Pb₇S₂Se₅ (space group C2/m) was studied in DFT (PBE), where its calculated lowest direct bandgap equals 0.579 eV. As₂Co₂Eu (space group I4/mmm) was studied in DFT (r2SCAN), where its total magnetic moment per atom equals 1.76 Bohr magnetons per atom. Experiment gives As2Co2Eu (I4/mmm) a saturation moment per atom of 1.408 μB (body-centered tetragonal ThCr2Si2 type, 2 K, high-field magnetization). orthorhombic La₂O₇Ti₂ (space group Cmc2₁) (uniaxial strain ε = -2.4% along [010]) was studied in WC, where its calculated lowest direct bandgap equals 2.860 eV. Experiment gives unstrained La2O7Ti2 (layered perovskite, P21) a band gap of 4.05 eV (powder, UV-Vis diffuse reflectance). Within WC, N₂TiZr (space group P4/mmm) is found to have an average DOS within approximately ±0.2 eV of the Fermi level of 0.405 states/eV per atom and an average Fermi velocity of 7.493 10⁵ m/s.